Simulation summary

LiScRhSb (space group F-43m), Ru substituting for Rh, 1 in 8
functional: MS0
computed widest gap in the density of states around EF: 0.956 eV
computed E_LUMO − E_HOMO: 0.000 eV

tetragonal potassium tetrafluoroargentate(III) (space group I4/mcm), neutral silver vacancy, 24-atom cell
functional: DD-r2SCANH
remark: doubtful
computed widest gap in the density of states around EF: 3.253 eV

AgVO3 (space group P1), Zn substituting for Ag (site 2 of 4), 1 in 8
functional: r2SCAN+D3(BJ)-ATM
computed widest gap in the density of states around EF: 1.181 eV
computed E_LUMO − E_HOMO: 0.409 eV

trigonal TiP2O6F2 (space group P-3), substitutional germanium impurity at the phosphorus site, 1 in 6
functional: r2SCANh
remark: doubtful
computed widest gap in the density of states around EF: 3.583 eV
total spin magnetic moment of the cell: 0.500 μ_B
maximum atom-resolved spin moment: 0.041 μ_B

orthorhombic HgZnSSe (space group P2221)
functional: TASK
computed widest gap in the density of states around EF: 1.260 eV
computed E_LUMO − E_HOMO: 1.260 eV

triclinic In3BAs2Sb2 (space group P1)
functional: r2SCANh
computed widest gap in the density of states around EF: 0.331 eV
computed E_LUMO − E_HOMO: 0.331 eV

rhombohedral Ga7Te10 (space group R32), substitutional cadmium impurity at the tellurium site (site 1 of 5), 1 in 20
functional: optB86b-vdW
computed widest gap in the density of states around EF: 0.398 eV
computed E_LUMO − E_HOMO: 0.000 eV

delafossite ScCuO2 (space group R-3m)
functional: MN15
computed widest gap in the density of states around EF: 5.963 eV
computed E_LUMO − E_HOMO: 5.963 eV
expt.: optical gap = 3.88 eV (3-layer polytype, powder, UV-vis absorption spectra)

rhombohedral sodium lanthanum titanate (space group R3)
functional: HSE06
computed widest gap in the density of states around EF: 3.815 eV
computed E_LUMO − E_HOMO: 3.815 eV

orthorhombic In6GaN7 (space group Imm2)
functional: HSE06
computed widest gap in the density of states around EF: 0.703 eV
computed E_LUMO − E_HOMO: 0.703 eV

rock-salt cadmium sulphide (space group Fm-3m)
functional: HSE06
computed widest gap in the density of states around EF: 1.243 eV
computed E_LUMO − E_HOMO: 1.243 eV
expt.: CdS (greenockite, P63mc): band gap = 2.4 eV

monoclinic ZrVSi2O7 (space group C2), neutral copper at an interstitial site, 33-atom cell
functional: r2SCAN
computed widest gap in the density of states around EF: 0.821 eV
computed E_LUMO − E_HOMO: 0.294 eV

NaYO2 (space group C2/c)
functional: SOGGA
computed widest gap in the density of states around EF: 4.237 eV
computed E_LUMO − E_HOMO: 4.237 eV

cubic nickel germanate (space group Fd-3m), substitutional vanadium impurity at the germanium site, 1 in 4
functional: r2SCAN
remark: doubtful
computed widest gap in the density of states around EF: 1.233 eV
computed E_LUMO − E_HOMO: 0.219 eV

chalcopyrite zinc tin phosphide
functional: r2SCAN+rVV10
computed widest gap in the density of states around EF: 1.243 eV
computed E_LUMO − E_HOMO: 1.243 eV
expt.: band gap = 1.45 eV (chalcopyrite)

monoclinic NiS6F2 (space group C2/m), substitutional cobalt impurity at the nickel site, 1 in 4
functional: HSE06
remark: not the ground state
computed widest gap in the density of states around EF: 2.262 eV
computed E_LUMO − E_HOMO: 2.262 eV
total spin magnetic moment of the cell: 9 μ_B
maximum atom-resolved spin moment: 2.733 μ_B

SnTiO3 (space group P-1), V substituting for Ti, 1 in 6
functional: DD-PBE0
computed widest gap in the density of states around EF: 1.567 eV
computed E_LUMO − E_HOMO: 1.567 eV
total spin magnetic moment of the cell: 1 μ_B
maximum atom-resolved spin moment: 0.810 μ_B
expt.: undoped SnTiO3 (R-3): band gap = 1.82 eV (powder, diffuse reflectance)

beta-cadmium oxalate
functional: PBEsol
computed widest gap in the density of states around EF: 3.261 eV
computed E_LUMO − E_HOMO: 3.261 eV

monoclinic Rb2Ag2ZrSe2Te2 (space group C2), neutral selenium interstitial, 36-atom cell
functional: HSE06
computed widest gap in the density of states around EF: 2.353 eV
computed E_LUMO − E_HOMO: 2.353 eV

Cd2ZnTe3 (space group P1), As substituting for Te (site 6 of 6), 1 in 12
functional: WC
computed widest gap in the density of states around EF: 0.640 eV
computed E_LUMO − E_HOMO: 0.000 eV

tetragonal Rb2NaIrCl6 (space group I4/m), neutral chlorine vacancy (6-fold site), 30-atom cell
functional: RS-DDH
computed widest gap in the density of states around EF: 3.409 eV
computed E_LUMO − E_HOMO: 3.409 eV
total spin magnetic moment of the cell: 1 μ_B
maximum atom-resolved spin moment: 0.692 μ_B

triclinic Ge23Se (space group P1), far pair
functional: HSE06
computed widest gap in the density of states around EF: 0.288 eV
computed E_LUMO − E_HOMO: 0.000 eV

MgGeP2 (space group I-42d), In substituting for Mg, 1 in 10
functional: PBEsol+D3(BJ)
computed widest gap in the density of states around EF: 1.417 eV
computed E_LUMO − E_HOMO: 0.000 eV
expt.: undoped MgGeP2 (sphalerite, F-43m): band gap = 2.0 eV

HfZrS2Se2 (space group P2/m)
functional: HSE06+D3(BJ)
computed widest gap in the density of states around EF: 1.164 eV
computed E_LUMO − E_HOMO: 1.164 eV

CaC4O4 (space group I41/amd), neutral O vacancy, 36-atom cell
functional: DSH
computed widest gap in the density of states around EF: 5.200 eV
computed E_LUMO − E_HOMO: 5.200 eV

B4P3Sb (space group Amm2)
functional: PBEsol
computed widest gap in the density of states around EF: 0.353 eV
computed E_LUMO − E_HOMO: 0.353 eV

orthorhombic ordered Cd0.75Hg0.25Te (space group Amm2), substitutional selenium impurity at the tellurium site (next to 4 Cd), 1 in 16
functional: HSE06
computed widest gap in the density of states around EF: 0.990 eV
computed E_LUMO − E_HOMO: 0.990 eV
expt.: Cd0.75Hg0.25Te (alloy, F-43m): optical gap = 1.15 eV (film, electrodeposited as x = 0.72, annealed at 300 C with Hg loss, optical absorption)

KTaO3 (space group Pm-3m)
functional: vdW-DF-C09
computed widest gap in the density of states around EF: 2.014 eV
computed E_LUMO − E_HOMO: 2.014 eV
expt.: band gap = 3.5 eV (n-type)

stibnite antimony sulfide (space group Pnma)
functional: DD-r2SCANH
computed widest gap in the density of states around EF: 1.921 eV
computed E_LUMO − E_HOMO: 1.921 eV
expt.: band gap = 1.72 eV (orthorhombic, 298 K, direct)

γ-tellurium dioxide
functional: DSH
computed widest gap in the density of states around EF: 5.052 eV
computed E_LUMO − E_HOMO: 5.052 eV
expt.: TeO2 (α, P41212): optical gap = 3.75 eV

8H-SiC (space group P63mc)
functional: DD-PBE0
computed widest gap in the density of states around EF: 2.739 eV
computed E_LUMO − E_HOMO: 2.739 eV
expt.: band gap = 2.86 eV (8H, indirect, exciton gap)

Ag3PSe4 (space group Pmn21)
functional: BLYP
computed widest gap in the density of states around EF: 0.442 eV
computed E_LUMO − E_HOMO: 0.442 eV